First-principles data

MgGa2Se4 in I-42m
functional: HSE06 hybrid DFT
calculated smallest direct gap: 2.199 eV
measured: MgGa2Se4 (defect chalcopyrite-like, tetragonal, I-4): band gap = 2.96 eV (powder, 300 K, UV-Vis-NIR diffuse reflectance)

Ge2 Ta2 V1 Zr1 in No. 107
functional: WC
density of states within about 0.2 eV of the Fermi level: 0.556 states/eV per atom